Calculated properties

We ran LAK on CsSrH3 in Pm-3m, #221 (using the CsCaH3 cell parameters) and found that its hole conductivity effective mass (directional harmonic mean) is 0.697 m_e.

We ran PBEsol+D3 on In2SnS5 in P1, #1 and found that its hole conductivity effective mass (directional harmonic mean) is 0.918 m_e.

We ran DFT-LDA on Mg4HgPbSe4Te2 in Cm (+3% biaxial strain in the (010) plane) and found that its hole conductivity effective mass (directional harmonic mean) is 0.780 m_e.

When ZnPtO3 in Cmmm, #65 is calculated with TPSS, the hole conductivity effective mass (directional harmonic mean) is 1.379 m_e.

We ran DFT (PBEsol) on ZnSiO3 ilmenite (-1% (10-10) biaxial strain) (remark: doubtful) and found that its hole conductivity effective mass (directional harmonic mean) is 1.978 m_e.

We ran rev-vdW-DF2 on SnPtSSe3 in Cm and found that its hole conductivity effective mass (directional harmonic mean) is 0.271 m_e and its median energy of optical transitions is 2.584 eV.

We ran r2SCAN meta-GGA on Mg2SnSiAs4 in I-4, #82 (+2% (100) biaxial strain) and found that its hole conductivity effective mass (directional harmonic mean) is 0.252 m_e, its median energy of optical transitions is 4.077 eV, its strain energy is 5.004 meV atom⁻¹ and its ⟨σ∥⟩ (tension positive) is 1.557 GPa.

When Cd2Mg4S5Se in P3m1, #156 (+1.5% [11-20]/[0001] shear strain) is calculated with DFT (PBEsol), the hole conductivity effective mass (directional harmonic mean) is 0.439 m_e, the strain energy is 0.248 meV atom⁻¹ and the shear stress is 0.227 GPa.

When Pb3Si3N8 in P-6, #174 is calculated with GLLB-SC (remark: doubtful), the hole conductivity effective mass (directional harmonic mean) is 1.819 m_e.

When MgLaLuO4 in Aem2, #39 is calculated with DFT (PBEsol) (remark: doubtful), the hole conductivity effective mass (directional harmonic mean) is 1.828 m_e.

We ran rVV10 on C4S6 in P21/c, #14 (at 3 GPa) and found that its hole conductivity effective mass (directional harmonic mean) is 0.946 m_e.

We ran r2SCAN meta-GGA on Ni2SiO4 in Fd-3m, #227 and found that its hole conductivity effective mass (directional harmonic mean) is 1.354 m_e and its largest single-site spin moment (m_max) is 1.664 μ_B. Measurements on Ni2SiO4 (Pnma) find an ordered moment of 2.03 μB (for Ni, 2 K, neutron powder diffraction).

When C10H8Br2F2N2Pd in P-1 (at 1 GPa) is calculated with HSE06 hybrid DFT (remark: doubtful), the hole conductivity effective mass (directional harmonic mean) is 1.825 m_e.

We ran TASK on LaGeO2Br in I4mm and found that its hole conductivity effective mass (directional harmonic mean) is 1.515 m_e.

We ran LAK on CsLiO2 in C2/c, #15 and found that its hole conductivity effective mass (directional harmonic mean) is 2.456 m_e.

We ran rVV10 on CClN in Pmmn, #59 (at 1.5 GPa) (remark: doubtful) and found that its hole conductivity effective mass (directional harmonic mean) is 2.372 m_e.

When TaS2H in R3m, #160 is calculated with r2SCAN meta-GGA, the hole conductivity effective mass (directional harmonic mean) is 0.838 m_e.

When C7H7IO4 in P-1, #2 is calculated with r2SCAN+D3(BJ) (remark: doubtful), the hole conductivity effective mass (directional harmonic mean) is 1.887 m_e.

When C3HClTe3 in P21/c, #14 is calculated with rVV10, the hole conductivity effective mass (directional harmonic mean) is 1.155 m_e, the VRH shear modulus G is 6.19 GPa, the Young's modulus (Voigt–Reuss–Hill average) is 16.49 GPa and the VRH Poisson's ratio is 0.332.

We ran r2SCAN meta-GGA on CdHgZn2Te4 in Amm2, #38 (Cm chemical order, 46% hetero-pairs) and found that its hole conductivity effective mass (directional harmonic mean) is 0.180 m_e and its total energy minus that of the Pm configuration in which 46% of pairs are unlike is 6.966 meV atom⁻¹.

We ran r2SCAN+D3(BJ)-ATM on C8H12O4 in P-1, #2 (at 6 GPa) and found that its hole conductivity effective mass (directional harmonic mean) is 1.966 m_e.

We ran DFT (PBEsol) on Tl2MgBr2Cl2 in I4/mmm and found that its hole conductivity effective mass (directional harmonic mean) is 0.764 m_e, its VRH shear modulus G is 9.92 GPa, its Young's modulus (Voigt–Reuss–Hill average) is 26.52 GPa, its C11 is 50.75 GPa and its C12 is 16.16 GPa.

When PbTl2MoWO8 in R3m is calculated with GAM, the hole conductivity effective mass (directional harmonic mean) is 1.416 m_e.

We ran HSE06 hybrid DFT on CuInSi2O6 in R3 (-0.5% biaxial strain in the (0001) plane) (remark: doubtful) and found that its hole conductivity effective mass (directional harmonic mean) is 4.018 m_e.

When AlN in Fm-3m, #225 (-1.5% axial strain in the [001] direction) is calculated with DFT (PBEsol), the hole conductivity effective mass (directional harmonic mean) is 0.598 m_e, the strain energy is 2.331 meV atom⁻¹ and the uniaxial stress (tension positive) is -6.162 GPa.

When SnZrTi2O8 in P422 is calculated with DFT (PBEsol) (remark: doubtful), the hole conductivity effective mass (directional harmonic mean) is 1.833 m_e.

When SnPtS4 in P-4m2 is calculated with MVS (remark: doubtful), the hole conductivity effective mass (directional harmonic mean) is 1.112 m_e.

When Hf2ZrTiO8 in P-42m (+0.5% biaxial strain in the (001) plane) is calculated with DFT (PBEsol) (remark: doubtful), the hole conductivity effective mass (directional harmonic mean) is 2.322 m_e.

We ran r2SCAN meta-GGA on RbCdCl2Br in P4/mmm, #123 (uniaxial [001] strain of +2%, laterally clamped) (remark: doubtful) and found that its hole conductivity effective mass (directional harmonic mean) is 0.607 m_e.

We ran HSE06+D3(BJ) on C6H12S2 in P-1, #2 (remark: doubtful) and found that its hole conductivity effective mass (directional harmonic mean) is 5.569 m_e.

When Li3YAs2 in P-3m1 (on the lattice of Li3AcAs2) is calculated with r2SCAN meta-GGA, the hole conductivity effective mass (directional harmonic mean) is 0.321 m_e.

We ran rev-vdW-DF2 on MgAl2GeO6 in P-3m1, #164 (-2.4% equibiaxial strain in (0001), other strain components zero) (remark: doubtful: the gap is so narrow that the bands may be inverted) and found that its hole conductivity effective mass (directional harmonic mean) is 1.122 m_e.